DFT results

DFT (PBEsol) run on Y₃AlN₄(112̄0) surface in R3̄m, thickness t = 6.7 Å finished: ionization energy = 3.0 eV
DFT-LDA run on Sn₂SeS₃, 2D slab finished: ionization energy = 6.6 eV
PBEsol+D3(BJ) run on BiSbSe2Te in P2/m, sheet, 1 layer finished: ionization energy = 5.7 eV
DFT-LDA run on MgSn3O4 in I4mm, sheet, 2 layers (remark: doubtful) finished: ionization energy = 5.4 eV
HSE06@PBE run on LaYO3 in C2/m, (010) surface, 3.8 Å film finished: ionization energy = 5.4 eV
RPBE run on MgCd₂Te₃(112̄0) surface in P3m1, thickness t = 4.7 Å finished: ionization energy = 5.5 eV
PW91 run on zinc-blende AlAs(110) surface in F4̄3m, thickness t = 10.1 Å finished: ionization energy = 5.4 eV [lab value: AlAs (F-43m): ionisation energy 6 eV]
PBEsol+D3(BJ) run on zinc-blende GaP(110) surface in F4̄3m, thickness t = 11.7 Å finished: ionization energy = 5.3 eV [lab value: ionisation energy 6.01 eV ((110) face)]